Simulation summary

K4AgAuBi2 (space group C2/m) was studied in PW91, where its hole mass (harmonic mean over directions) equals 1.182 m_e. A W atom occupying a Mo lattice site in HfMoN2 (space group P-6m2) (site fraction 1/9) was studied in PBEsol, where its substitution energy equals 0.15 eV. Within optB88-vdW, TiRu2Al (space group P4/mmm) (remark: doubtful: the average over energy may be far from the value at the Fermi level itself, and can even change the other way) is found to have a density of states within about 0.4 eV of the Fermi level of 0.534 states/eV per atom. Sn2AsI (space group R-3m) was studied in LDA, where its lattice constant a equals 4.236 Å, its lattice constant c equals 22.18 Å, its density equals 6.350 g/cm³, its mean distance to the nearest neighbour equals 2.969 Å and its shortest distance between two atoms equals 2.858 Å. Within PBEsol, the (11-20) face of Na2LiSbO4 (space group P-6m2) (film thickness 9.0 Å) is found to have a work function of 4.59 eV. Within PBE+D3(BJ), a N atom occupying a C lattice site in Ti2CO2 (space group I-4m2) (site fraction 1/5) is found to have a calculated widest gap near the Fermi level of 1.054 eV and a calculated gap between filled and empty levels of 0.000 eV. Within PBEsol, the (111) surface of cubic Ag2O (space group Pn-3m) (8.1 Å film) is found to have a mean distance to the nearest neighbour of 2.050 Å, a distance between the film's outermost nuclei of 6.749 Å and a shortest distance between two atoms of 2.022 Å. Within PBE, the (001) surface of MnP-type NiSi (space group Pnma) (8.4 Å film) is found to have a work function of 4.53 eV. As measured, NiSi (Pnma) has a work function of 4.82 eV. Within RPBE, the (11-20) face of wurtzite BP (film thickness 7.9 Å) is found to have a calculated band gap of 1.17 eV. In experiments on bulk BP (F-43m), the band gap is 2.0 eV (300 K). Within PBE+D3(BJ), a sheet of WMoSSe3 (space group Cm) (2 layers) (remark: doubtful) is found to have an ionization energy of 5.29 eV. An ultrathin sheet of ordered W0.5Mo0.5Te2 (space group Pmn21) (layer count 1) was studied in LDA, where its density of states within about 0.2 eV of the Fermi level equals 0.197 states/eV per atom. ordered Hf0.25Zr0.5Ti0.25S2 (space group Amm2) was studied in PBE+D3(BJ), where its lattice constant a equals 3.575 Å, its lattice constant b equals 9.961 Å, its lattice constant c equals 14.83 Å, its density equals 4.183 g/cm³, its mean distance to the nearest neighbour equals 2.425 Å and its mean spacing of the layers equals 7.416 Å.